Computed values

Ti2SnZrS8 [P3m1] was studied in DFT-LDA (remark: doubtful: the gap is so narrow that the bands may be inverted), where its directionally averaged hole effective mass (harmonic mean) equals 0.828 m_e.

tetragonal Sr2CoO3Cl [No. 129] (nonmagnetic calculation) was studied in r2SCAN+rVV10, where its calculated minimum vertical band gap equals 0.762 eV.

hexagonal dichromium nitride was studied in r2SCAN meta-GGA, where its average volume per atom equals 9.6 Å^3/atom. As measured, it has a volume of 9.97 Å³/atom (diffraction).

Within r2SCAN meta-GGA, trigonal ordered In0.5Ga0.5P0.25Sb0.75 [No. 156] (lattice parameters set to In2Ga2AsSb3 values) is found to have a mean nearest-neighbour distance of 2.673 Å and an avg. NN distance at the P site (4 neighbors) of 2.608 Å.